When ZrSi2C3 (Imm2, No. 44) (+1.5% uniaxial strain along [010]) is calculated with PET-OMAD-S (machine-learned potential), the elastic strain energy is 1.609 meV per atom and the applied uniaxial stress (σ > 0 for tension) is 2.720 GPa.
We ran PET-OMat-S (machine-learned potential) on Ga2AlBSb4 (P-42m) and found that its elastic tensor component C44 is 37.87 GPa, its Poisson's ratio from the Hill-averaged bulk and shear moduli is 0.264, its empirical-model Hv is 4.610 GPa, its longitudinal sound velocity v_l (polycrystalline) is 4.313 km s⁻¹, its v_t (polycrystal) is 2.441 km s⁻¹ and its θ_D from elastic constants is 269.7 K.
We ran r²SCAN on CsRbScInO4 (P2/m, No. 10) (on the lattice of CsRbTlInO4) and found that its lowest ω_opt(Γ) (< 0 if imaginary) is 35.10 cm-1, its ⟨ε_∞⟩ is 4.000 and its long-wavelength index of refraction (isotropic average) is 2.000.
We ran r²SCAN on Ti3Al (Pmmn, No. 59) and found that its average volume per atom is 16.6 Å^3/atom. Experiment gives Ti3Al (P63/mmc) a volume of 16.72 Å³/atom (300 K, diffraction).
We ran r²SCAN on Cd3HgSeS2Te (Cm, No. 8) and found that its average volume per atom is 28.6 Å^3/atom.
When Cd5S2Te3 (I-4m2) is calculated with HISS, the calculated energy gap is 1.76 eV.
We ran GGA-PBEsol on CrPtPdCu (F222, No. 22) and found that its average volume per atom is 13.4 Å^3/atom.
When orthorhombic BaSiO3 is calculated with HSE, the calculated energy gap is 6.38 eV.
We ran PET-OMat-S (machine-learned potential) on ZrRu3Si2 (P6/mmm) and found that its elastic tensor component C44 is 106.2 GPa, its Poisson's ratio from the Hill-averaged bulk and shear moduli is 0.304, its longitudinal sound velocity v_l (polycrystalline) is 6.329 km s⁻¹, its v_t (polycrystal) is 3.359 km s⁻¹ and its θ_D from elastic constants is 447.9 K.
We ran WC on SnPb7Si4 (P1, No. 1) (remark: doubtful: it includes the strain energy of another functional's geometry) and found that its ΔH_f is 0.25 eV per atom.
When Ir5CuAl4 (P4/mmm, No. 123) is calculated with PET-OMat-S (machine-learned potential), the ΔH_f is -0.74 eV per atom.
When Pd3Au (I4/mmm) (-1.5% biaxial strain in the (100) plane) is calculated with r²SCAN+D3(BJ), the average volume per atom is 15.2 Å^3/atom.